{"formula": "Cs₂CoH₅ (cesium cobalt hydride)", "sg": "Fmm2", "xc": "r2SCAN meta-GGA", "formation energy [eV/atom]": -0.06}
{"formula": "As2 Hf2 K2 O1", "sg": "I4/mmm", "xc": "r2SCAN meta-GGA", "formation energy [eV/atom]": -1.41}
{"formula": "AlB2-type ThAl₂", "xc": "r2SCAN meta-GGA", "formation energy [eV/atom]": -0.50, "measured": "formation enthalpy = -140 kJ/mol (298 K, direct synthesis calorimetry)"}
{"formula": "Pd-Au compound PdAu", "sg": "Pm-3m", "xc": "r2SCAN meta-GGA", "formation energy [eV/atom]": -0.09}
{"formula": "Cs2NiI2Br4", "sg": "I4/mmm", "xc": "r²SCAN+rVV10", "formation energy [eV/atom]": -1.11}
{"formula": "B2 NiBe", "xc": "r2SCAN meta-GGA", "formation energy [eV/atom]": -0.46}
{"formula": "Re₂Os₂N (rhenium osmium nitride)", "sg": "P6₃/mmc", "xc": "r2SCAN meta-GGA", "formation energy [eV/atom]": -0.03}
{"formula": "NaVO2", "sg": "I41/amd", "xc": "r²SCAN+U", "formation energy [eV/atom]": -2.31}
{"formula": "Na3TlSiO4", "sg": "P-1", "xc": "r2SCAN meta-GGA", "formation energy [eV/atom]": -2.05}
{"formula": "Tb-Pd-Ag compound Tb₂PdAg", "sg": "Fm-3m", "xc": "DFT (PBE)", "formation energy [eV/atom]": -0.59}
{"formula": "NaAgS (sodium silver sulfide)", "sg": "C2/m", "xc": "r2SCAN meta-GGA", "formation energy [eV/atom]": -0.74}
{"formula": "B1 O5 Pd2 Ti1", "sg": "P4/nmm", "case": "no spin", "xc": "r2SCAN meta-GGA", "formation energy [eV/atom]": -1.71}
{"formula": "Bi1 I1 Te1", "sg": "P3m1", "xc": "r²SCAN+D3", "formation energy [eV/atom]": -0.41, "measured": "formation enthalpy = -82.58 kJ/mol (298 K, EMF data of Aliev and Babanly 2008)"}
{"formula": "Hf3 S3 Se2 Te1", "sg": "Cm", "xc": "r²SCAN+rVV10", "formation energy [eV/atom]": -1.57}
{"formula": "Rb2MnTaS4", "sg": "P4222", "xc": "r²SCAN+rVV10", "formation energy [eV/atom]": -1.26}
{"formula": "La-Ru-Cu-Ga compound La₃Ru₄Cu₂Ga₉", "sg": "Cmmm", "xc": "r2SCAN meta-GGA", "formation energy [eV/atom]": -0.47}
{"formula": "Li1 O6 Rb1 Sb2", "sg": "P-31m", "xc": "HSE06 hybrid DFT", "formation energy [eV/atom]": -1.67}
{"formula": "SrNi5Ge2P", "sg": "Cmcm", "xc": "r2SCAN meta-GGA", "formation energy [eV/atom]": -0.53}
{"formula": "Y-Ni-Sn compound Y₂Ni₂Sn", "sg": "P4/mbm", "xc": "r2SCAN meta-GGA", "formation energy [eV/atom]": -0.57}
{"formula": "Ni₂CoAlSe₄ (nickel cobalt aluminum selenide)", "sg": "P1", "xc": "r2SCAN meta-GGA", "formation energy [eV/atom]": -0.47}
{"formula": "Th2S3-type Ti₂O₃", "sg": "Pnma", "xc": "r2SCAN meta-GGA", "formation energy [eV/atom]": -3.16, "measured": "Ti2O3 (R-3c): formation enthalpy = -1521.6 kJ/mol (298 K)"}
{"formula": "Hf₂BeB₃ (hafnium beryllium boride)", "sg": "P6₃/mmc", "xc": "r2SCAN meta-GGA", "formation energy [eV/atom]": -0.85}
{"formula": "Ti₂ZnB₂ (titanium zinc boride)", "sg": "Pmmm", "xc": "r2SCAN meta-GGA", "formation energy [eV/atom]": -0.76}
{"formula": "As1 S2 Tl1", "sg": "R-3m", "xc": "DFT (PBE)", "formation energy [eV/atom]": -0.19}
{"formula": "V-Pd compound V₅Pd", "sg": "P-3m1", "case": "no spin", "xc": "DFT (PBE)", "formation energy [eV/atom]": -0.05}
{"formula": "H2 Mg1 O2 Sr2", "sg": "I4/mmm", "xc": "r2SCAN meta-GGA", "formation energy [eV/atom]": -1.92}
{"formula": "tavorite-type Fe(SO₄)(OH)", "xc": "r2SCAN meta-GGA", "formation energy [eV/atom]": -1.45}
{"formula": "Na₃MgNi₄O₈ (sodium magnesium nickel oxide)", "sg": "C2/m", "xc": "r2SCAN meta-GGA", "formation energy [eV/atom]": -1.54}
{"formula": "La2NiGaO6", "sg": "P21/c", "xc": "r²SCAN+U", "formation energy [eV/atom]": -2.74}
{"formula": "F1 K2 Mo1 O3", "sg": "I4mm", "xc": "r2SCAN meta-GGA", "formation energy [eV/atom]": -2.38}
{"formula": "Au1 Cl1 Hg2 Te2", "sg": "C2", "xc": "r²SCAN+rVV10", "formation energy [eV/atom]": -0.25}
{"formula": "BaYb₂F₆ (barium ytterbium fluoride)", "sg": "P-62m", "xc": "PBE0", "formation energy [eV/atom]": -3.88}